First-principles data

Compound & Space group & lab value & Method & Result \\
\hline
LaPd3S4 & Pm-3n & - & r²SCAN+rVV10 & magnetization M 0.00 μB per atom \\
Mo$_{6}$PbS$_{8}$ Chevrel phase & - & - & DFT-r2SCAN & heat of formation -0.80 eV per atom \\
rhombohedral LaOF & - & formation enthalpy -1211 kJ/mol, or -4.184 eV/atom (powder, 298 K, oxide melt drop solution calorimetry) & r²SCAN+rVV10 & heat of formation -4.08 eV per atom \\
AuAgPd & #44 & - & DFT-r2SCAN & shear modulus 40 GPa; E-modulus 110 GPa \\